{"compound": "(001) delta-hafnium nitride surface", "system": "thickness t = 9.0 Å", "method": "PBEsol", "work function [eV]": 2.23, "measured": "HfN (Fm-3m): work function 3.7 eV"}
{"compound": "EuSrO2", "space_group": "P4/mmm", "system": "(110) surface, 10.3 Å film", "method": "PBE", "work function [eV]": 2.09}
{"compound": "orthorhombic NiGe", "space_group": "Pnma", "system": "(100) surface, 5.3 Å film", "method": "LDA", "work function [eV]": 4.73}
{"compound": "(001) bcc iron surface", "space_group": "Im-3m", "system": "thickness t = 8.5 Å", "method": "r²SCAN", "work function [eV]": 3.76, "measured": "work function 4.68 eV (bcc, single crystal, (001) face)"}
{"compound": "vanadium dioxide(R)", "system": "(100) facet, thickness t = 9.1 Å", "method": "PBE", "work function [eV]": 5.58, "measured": "VO2 (P21/c): work function 4.81 eV"}
{"compound": "(001) cubic iridium ditelluride surface", "space_group": "Pa-3", "system": "thickness t = 13.1 Å", "method": "vdW-DF-cx", "work function [eV]": 4.62, "measured": "IrTe2 (P-3m1): work function 5.3 eV (single crystal, (001) face, 298 K, photoemission secondary-electron edge)"}
{"compound": "B19 MoIr", "space_group": "Pmma", "system": "(001) surface, 14.4 Å film", "method": "vdW-DF-cx", "work function [eV]": 4.82}
{"compound": "Nb2AsP", "space_group": "Imm2", "system": "(010) surface, 8.5 Å film", "method": "WC+SOC", "work function [eV]": 4.61}
{"compound": "NiO", "space_group": "Fm-3m", "system": "(001) surface, 6.3 Å film", "method": "PBE", "remark": "not the ground state", "work function [eV]": 4.37, "measured": "NiO (Fm-3m): work function 4.87 eV (Richardson constant A = 9.1e-2 A/cm2/K2, thermionic emission)"}
{"compound": "HfZr3", "space_group": "P63/mmc", "system": "(0001) surface, 10.2 Å film", "method": "PBEsol", "work function [eV]": 4.34}
{"compound": "YSi2", "space_group": "P6/mmm", "system": "(11-20) surface, 6.1 Å film", "method": "PBEsol", "work function [eV]": 4.07, "measured": "YSi2 (phase not stated): work function 3.26 eV"}
{"compound": "Bi2GeTe4", "system": "Sb-for-Te substitution (3-fold site) in a sheet, 1 in every 16 substituted", "method": "PBE", "remark": "doubtful", "work function [eV]": 5.22}
{"compound": "(110) orthorhombic GeSiTi surface", "space_group": "F222", "system": "thickness t = 6.4 Å", "method": "PBE", "work function [eV]": 4.62}
{"compound": "HfWC", "system": "(11-20) film, about 8 Å thick, with Ta for the outermost Hf", "method": "vdW-DF-cx", "work function [eV]": 4.03}
{"compound": "MoSiC2", "space_group": "P3m1", "system": "(11-20) surface, 6.2 Å film", "method": "PBEsol", "work function [eV]": 4.60}
{"compound": "(001) B20 AuBe surface", "system": "thickness t = 9.3 Å", "method": "r²SCAN", "work function [eV]": 4.74}
{"compound": "(110) B2 MnPd surface", "space_group": "Pm-3m", "system": "thickness t = 4.3 Å", "method": "r²SCAN", "remark": "not the ground state; doubtful", "work function [eV]": 4.29}
{"compound": "(10-10) L11 CuPt surface", "space_group": "R-3m", "system": "thickness t = 5.5 Å", "method": "PBE", "work function [eV]": 5.08}
{"compound": "LiFeP", "space_group": "P4/nmm", "system": "(100) surface, 3.7 Å film", "method": "PBEsol", "remark": "doubtful", "work function [eV]": 4.03}
{"compound": "GePt2Si", "system": "thin film exposing the (100) face, with a thickness of about 7 Å, orientation given in the ordered crystal's own axes", "method": "PBE", "work function [eV]": 4.82}
{"compound": "(110) cubic indium surface", "space_group": "Fm-3m", "system": "thickness t = 10.1 Å", "method": "PBE", "work function [eV]": 3.80, "measured": "In (I4/mmm): work function 4.12 eV"}
{"compound": "(010) orthorhombic Al4TaTi surface", "space_group": "Amm2", "system": "thickness t = 5.9 Å", "method": "PBEsol", "work function [eV]": 4.37}
{"compound": "TiTa3C3", "space_group": "R3m", "system": "(11-20) surface, 4.6 Å film", "method": "PBE", "work function [eV]": 3.55}
{"compound": "(100) orthorhombic ruthenium diboride surface", "system": "thickness t = 7.1 Å", "method": "r²SCAN", "work function [eV]": 4.88}
{"compound": "AlN", "system": "(001) film, about 10 Å thick, with B for the outermost Al", "method": "LDA", "work function [eV]": 7.40}
{"compound": "GeSe3SnTe", "system": "2D slab", "method": "PBE", "remark": "doubtful", "work function [eV]": 5.61}
{"compound": "(0001) hexagonal HgSn3 surface", "space_group": "P63/mmc", "system": "thickness t = 11.0 Å", "method": "PBEsol", "work function [eV]": 4.27}
{"compound": "(0001) hexagonal close-packed silver surface", "system": "thickness t = 9.4 Å", "method": "PBEsol", "work function [eV]": 4.58, "measured": "Ag (phase not stated): work function 4.1 eV (adjusted value, contact potential)"}
{"compound": "(110) orthorhombic Si4TiV surface", "space_group": "F222", "system": "thickness t = 4.1 Å", "method": "PBE", "work function [eV]": 3.97}
{"compound": "TiMoNH", "space_group": "R3m", "system": "(11-20) surface, 5.9 Å film", "method": "PBE", "work function [eV]": 3.46}
{"compound": "WN", "space_group": "P63mc", "system": "(10-10) surface, 7.5 Å film", "method": "PBE", "work function [eV]": 4.09, "measured": "WN (phase not stated): work function 5 eV (capacitor top electrode material)"}
{"compound": "HfVSi", "space_group": "P4/nmm", "system": "(100) surface, 9.1 Å film", "method": "LDA", "work function [eV]": 4.33}